First-principles data

Q: What does DFT-LDA give for AlN (Fm-3m)?
A: The theoretical band-gap energy is 4.7 eV.
When AlN (wurtzite, P63mc) is measured, the band gap is 6.2 eV (298 K).

Q: What does B3LYP give for HfSn3S7Se (Pm, monoclinic) (+1% strain applied along the [100] axis) (remark: doubtful: the step to a band edge, which was taken from another method's bands, may not hold here)?
A: The theoretical band-gap energy is 0.9 eV.

Q: What does r2SCAN meta-GGA give for InAlN2 (P-6m2, hexagonal)?
A: The theoretical band-gap energy is 1.2 eV.
In experiments on Al0.5In0.5N (alloy, wurtzite, P63mc), the optical gap is 2.56 eV (film, sputtered on sapphire, degenerate n-type 10^20-10^21 cm-3, Burstein-Moss shifted).

Task: estimate the DFT-LDA result for Mo2SSe2Te (P3m1, trigonal).
Answer: theoretical band-gap energy 0.6 eV

Task: estimate the PBE+SOC result for rock-salt RbBr (Fm-3m) (at 4 GPa).
Answer: theoretical band-gap energy 4.6 eV
When RbBr (rocksalt, Fm-3m) at ambient pressure is measured, the band gap is 7.4 eV.

Task: estimate the GW (G₀W₀@PBE) result for cubic BAs (F-43m).
Answer: theoretical band-gap energy 1.8 eV
In the lab, it shows a band gap of 1.82 eV (cubic (zinc blende), single crystal, 300 K, UV-visible absorption).

Task: estimate the PBE+D3(BJ) result for BiSbS3 (C2/m, monoclinic).
Answer: theoretical band-gap energy 0.3 eV

Task: estimate the DFT (PBE) result for Ta3VC4 (C2/m, monoclinic).
Answer: theoretical band-gap energy 0.0 eV

Task: estimate the r2SCAN meta-GGA result for HfZrSe4 (Pc).
Answer: theoretical band-gap energy 0.6 eV

Q: What does HSE06 hybrid DFT give for zinc-blende GaBi?
A: The theoretical band-gap energy is 0.0 eV.

Task: estimate the GW (G₀W₀@PBE) result for anatase TiO2 (-2% biaxial strain parallel to (110)).
Answer: theoretical band-gap energy 3.5 eV
In the lab, unstrained TiO2 (anatase, I41/amd) shows a band gap of 3.2 eV (bulk).

Q: What does DFT-LDA give for LiAg (P3m1, trigonal) (+3% strain applied along the [11-20] axis)?
A: The theoretical band-gap energy is 0.0 eV.

Task: estimate the HSE06@PBE result for LaBiGa2O6 (P-3m1, trigonal).
Answer: theoretical band-gap energy 3.3 eV

Task: estimate the HSE06 hybrid DFT result for beta-Si3N4 (-1% strain applied along the [0001] axis).
Answer: theoretical band-gap energy 6.0 eV
In the lab, unstrained Si3N4 (amorphous) shows a band gap of 5.0 eV (stoichiometric).

Q: What does HSE06@PBE give for Al2PSb (P3m1) (-3% uniaxial strain along [11-20], other dimensions held)?
A: The theoretical band-gap energy is 0.8 eV.

Task: estimate the PBE0@PBE result for cubic perovskite NaTaO3 (+4.5% [110]/[001] shear strain).
Answer: theoretical band-gap energy 4.7 eV
Experimentally, NaTaO3 (perovskite) has a band gap of 4.0 eV (undoped photocatalyst).

Q: What does HSE06@PBE give for In2GaAlO6 (Cm, monoclinic)?
A: The theoretical band-gap energy is 3.4 eV.

Q: What does HSE06@PBE give for a sheet of Ga8Te2Se5S?
A: The theoretical band-gap energy is 2.5 eV.

Task: estimate the PBE+D3 result for Cd3HgTe4 (Pm, monoclinic) (-3% strain applied along the [010] axis) (remark: doubtful: the gap is so narrow that the bands may be crossed or inverted).
Answer: theoretical band-gap energy 0.1 eV
As measured, Cd0.75Hg0.25Te (alloy, F-43m) has an optical gap of 1.03 eV (film, electrodeposited, annealed at 300 C, optical absorption).

Q: What does HSE06@PBE give for TaSbO5 (I4mm)?
A: The theoretical band-gap energy is 3.8 eV.

Q: What does HSE06@PBE give for In4Ga3AlN8 (Pm)?
A: The theoretical band-gap energy is 1.5 eV.

Q: What does HSE06 hybrid DFT give for CuCd2GaS4 (I-42m, tetragonal) (-1.2% biaxial strain parallel to (100))?
A: The theoretical band-gap energy is 1.8 eV.

Q: What does DFT-LDA give for Sn3GeSe8 (P2/m, monoclinic) (+1% strain applied along the [100] axis)?
A: The theoretical band-gap energy is 0.0 eV.

Q: What does GFN1-xTB (tight binding) give for Ge3Si (C2/m, monoclinic)?
A: The theoretical band-gap energy is 0.0 eV.

Q: What does PW91 give for cubic perovskite YAlO3?
A: The theoretical band-gap energy is 2.9 eV.

Task: estimate the DFT-LDA result for Sn2BiTaO6 (Pmm2, orthorhombic).
Answer: theoretical band-gap energy 1.5 eV

Q: What does RPBE give for ZnCdO2 (Cm) (+2% biaxial strain in the (010) plane) (remark: doubtful: the gap is so narrow that the bands may be crossed or inverted)?
A: The theoretical band-gap energy is 0.1 eV.

Task: estimate the HSE06@PBE result for Sr2SnS4 (Ama2, orthorhombic).
Answer: theoretical band-gap energy 3.6 eV

Q: What does r2SCAN meta-GGA give for ThIn4C4 (I4/m)?
A: The theoretical band-gap energy is 0.4 eV.

Q: What does revTPSS give for Mg2ZnO3 (P-3m1, trigonal)?
A: The theoretical band-gap energy is 3.1 eV.

Task: estimate the DFT (PBEsol) result for SiGe (P3m1).
Answer: theoretical band-gap energy 0.4 eV
When Si0.5Ge0.5 (alloy, amorphous) is measured, the optical gap is 1.45 eV (film, hydrogenated a-Si,Ge:H, about 50 at.% Ge, glow discharge, Tauc plot).

Q: What does r2SCAN meta-GGA give for Si (I4/mmm, tetragonal) (initial symmetry I4/mmm)?
A: The theoretical band-gap energy is 0.0 eV.
When Si (phase not stated) is measured, the band gap is 1.12 eV (indirect, intrinsic).